Computed values

Calculations on WMn$_2$ (P6$_3$/mmc) with r²SCAN yield a maximum magnetic moment on an individual atom of 2.66 μ_B, a magnetization of 0.00 T and an absolute spin polarisation at the Fermi level of 0.00 %.

With r²SCAN, we obtain for Li$_4$Fe$_3$CoAs$_4$ (P-42m) a maximum magnetic moment on an individual atom of 2.81 μ_B and a magnetization of 0.06 T.

Calculations on Y$_8$Ge (P-62m) with r²SCAN yield a maximum magnetic moment on an individual atom of 0.09 μ_B, a magnetization of 0.00 T, an absolute spin polarisation at the Fermi level of 0.00 % and a FM stabilisation energy against the most favourable competing order of -6.5 meV per magnetic atom.

With r²SCAN, we obtain for Mg$_3$IrO$_6$ (R3) (remark: the magnetic order is undecided) a maximum magnetic moment on an individual atom of 1.14 μ_B and a magnetization of 0.00 T.

With HSE06, we obtain for GaRuO$_4$ (I4$_1$md) a maximum magnetic moment on an individual atom of 1.51 μ_B, a magnetization of 0.00 T and a FM stabilisation energy against the most favourable competing order of -90 meV per magnetic atom.

Calculations on Mn2IrPd3Zn3 (P-1) with r²SCAN yield a maximum magnetic moment on an individual atom of 3.82 μ_B, a magnetization of 0.00 T, an absolute spin polarisation at the Fermi level of 0.00 % and a FM stabilisation energy against the most favourable competing order of -144 meV per magnetic atom.

With r²SCAN, we obtain for RbNdTa$_2$O$_6$ (P2$_1$/c) (remark: 4f moments left out) a maximum magnetic moment on an individual atom of 0.40 μ_B, a magnetization of 0.00 T, an absolute spin polarisation at the Fermi level of 0.00 % and a FM stabilisation energy against the most favourable competing order of -33 meV per magnetic atom.

With r2SCAN+U, we obtain for GaV$_2$O$_5$ (P-1) a maximum magnetic moment on an individual atom of 1.51 μ_B, a magnetization of 0.00 T and a FM stabilisation energy against the most favourable competing order of -6 meV per magnetic atom.

Calculations on Fe$_5$Ru$_3$O$_{15}$ (P6$_3$22) with r2SCAN+U yield a maximum magnetic moment on an individual atom of 3.93 μ_B, a magnetization of 0.00 T and a FM stabilisation energy against the most favourable competing order of -54 meV per magnetic atom.

With r2SCAN+U, we obtain for InAl$_2$TiO$_6$ (P1) (remark: the magnetic order is undecided) a maximum magnetic moment on an individual atom of 0.70 μ_B, a magnetization of 0.12 T and a FM stabilisation energy against the most favourable competing order of 0.0 meV per magnetic atom.

Calculations on YScMnNiIr (Pmmm) with r²SCAN yield a maximum magnetic moment on an individual atom of 3.76 μ_B, a magnetization of 0.00 T, an absolute spin polarisation at the Fermi level of 0.00 % and a FM stabilisation energy against the most favourable competing order of -54 meV per magnetic atom.

With r²SCAN, we obtain for YScFe$_2$Si$_2$ (P4/nmm) a maximum magnetic moment on an individual atom of 2.62 μ_B, a magnetization of 0.00 T, an absolute spin polarisation at the Fermi level of 0.00 % and a FM stabilisation energy against the most favourable competing order of -7 meV per magnetic atom.

Calculations on Mg4VO5 (R-3m) with r²SCAN yield a maximum magnetic moment on an individual atom of 2.07 μ_B and a FM stabilisation energy against the most favourable competing order of -402 meV per magnetic atom.

With r²SCAN, we obtain for Li$_{23}$PdTe$_{12}$ (Pmm2) (remark: the magnetic order is undecided) a maximum magnetic moment on an individual atom of 0.24 μ_B, a magnetization of 0.01 T, an absolute spin polarisation at the Fermi level of 49 % and a FM stabilisation energy against the most favourable competing order of 4 meV per magnetic atom.

Calculations on Y$_2$Al (P6$_3$/mmc) with r²SCAN (remark: the magnetic order is undecided) yield a maximum magnetic moment on an individual atom of 0.26 μ_B, a magnetization of 0.11 T, an absolute spin polarisation at the Fermi level of 54 % and a FM stabilisation energy against the most favourable competing order of 2.6 meV per magnetic atom.

With r2SCAN+U, we obtain for SrYCuFeO$_5$ (P4mm) a maximum magnetic moment on an individual atom of 3.71 μ_B, a magnetization of 0.00 T and a FM stabilisation energy against the most favourable competing order of -127 meV per magnetic atom.

Calculations on Mn$_3$TiN$_3$ (P4/mmm) with r²SCAN yield a maximum magnetic moment on an individual atom of 3.37 μ_B, a magnetization of 0.46 T, an absolute spin polarisation at the Fermi level of 14 % and a FM stabilisation energy against the most favourable competing order of -144 meV per magnetic atom.

Calculations on Sr6C (P-1) with r²SCAN (remark: the magnetic order is undecided) yield a maximum magnetic moment on an individual atom of 0.07 μ_B, a magnetization of 0.01 T and an absolute spin polarisation at the Fermi level of 37 %.

Calculations on lanthanum(II) fluoride (I4/mmm) with r²SCAN yield a maximum magnetic moment on an individual atom of 0.19 μ_B, a magnetization of 0.00 T, an absolute spin polarisation at the Fermi level of 0.00 % and a FM stabilisation energy against the most favourable competing order of -5 meV per magnetic atom.

With r2SCAN+rVV10, we obtain for RuIr2O7 (C2/c) a maximum magnetic moment on an individual atom of 0.73 μ_B, a magnetization of 0.00 T, an absolute spin polarisation at the Fermi level of 0.00 % and a FM stabilisation energy against the most favourable competing order of -75 meV per magnetic atom.

Calculations on Mn3CAs (P-4m2) with r²SCAN yield a maximum magnetic moment on an individual atom of 3.31 μ_B, a magnetization of 0.00 T, an absolute spin polarisation at the Fermi level of 0.00 % and a FM stabilisation energy against the most favourable competing order of -177 meV per magnetic atom.

Calculations on Hf4CrGa3N (P-31m) with r²SCAN yield a maximum magnetic moment on an individual atom of 2.74 μ_B, a magnetization of 0.00 T, an absolute spin polarisation at the Fermi level of 0.00 % and a FM stabilisation energy against the most favourable competing order of -15 meV per magnetic atom.

With r2SCAN+rVV10, we obtain for MnSnS$_2$ (Pmn2$_1$) a maximum magnetic moment on an individual atom of 4.09 μ_B, a magnetization of 0.00 T and a FM stabilisation energy against the most favourable competing order of -183 meV per magnetic atom.

Calculations on FeAlSi (P4/nmm) with r²SCAN (remark: the magnetic order is undecided) yield a maximum magnetic moment on an individual atom of 0.64 μ_B, a magnetization of 0.00 T, an absolute spin polarisation at the Fermi level of 0.00 % and a FM stabilisation energy against the most favourable competing order of -4 meV per magnetic atom.

Calculations on FeScGeSe5 (Cm) with r2SCAN+rVV10 yield a maximum magnetic moment on an individual atom of 3.43 μ_B, a magnetization of 0.00 T and a FM stabilisation energy against the most favourable competing order of -315 meV per magnetic atom.

Calculations on Hf6V2Ge (I4/mcm) with r²SCAN yield a maximum magnetic moment on an individual atom of 1.88 μ_B, a magnetization of 0.00 T, an absolute spin polarisation at the Fermi level of 0.00 % and a FM stabilisation energy against the most favourable competing order of -55 meV per magnetic atom.

Measurements on FeGaO3 (Pc2_1n, Pna21) find an ordered moment of 3.9 μB (for Fe, Fe1 site). Measurements on FeGaO3 (orthorhombic Pc2_1n, Pna21) find a saturation moment per atom of 0.09 μB (ceramic, 5 K, vibrating sample magnetometry). With r2SCAN+U, we obtain for LiNbO3-type FeGaO3 (R3c) a maximum magnetic moment on an individual atom of 3.93 μ_B, a magnetization of 0.00 T and a FM stabilisation energy against the most favourable competing order of -148.2 meV per magnetic atom.

With r²SCAN, we obtain for GaRuNbO$_6$ (P2$_1$/c) a maximum magnetic moment on an individual atom of 1.05 μ_B and a magnetization of 0.00 T.

Calculations on Ba$_3$IrO$_6$ (P2$_1$/c) with r²SCAN yield a maximum magnetic moment on an individual atom of 1.19 μ_B, a magnetization of 0.00 T and a FM stabilisation energy against the most favourable competing order of -24 meV per magnetic atom.

With r²SCAN, we obtain for Li$_2$YSc$_6$ZrV$_2$N$_{11}$ (Pm) a maximum magnetic moment on an individual atom of 1.36 μ_B, a magnetization of 0.07 T, an absolute spin polarisation at the Fermi level of 30 % and a FM stabilisation energy against the most favourable competing order of -60 meV per magnetic atom.

With r2SCAN+U, we obtain for NdMn$_3$V$_4$O$_{12}$ (Im-3) (remark: 4f moments left out) a maximum magnetic moment on an individual atom of 3.65 μ_B, a magnetization of 1.12 T and a FM stabilisation energy against the most favourable competing order of 21 meV per magnetic atom.

Calculations on Cu$_3$WO$_5$ (Cm) with r2SCAN+U (remark: the magnetic order is undecided) yield a maximum magnetic moment on an individual atom of 0.57 μ_B, a magnetization of 0.05 T, an absolute spin polarisation at the Fermi level of 38 % and a FM stabilisation energy against the most favourable competing order of -20 meV per magnetic atom.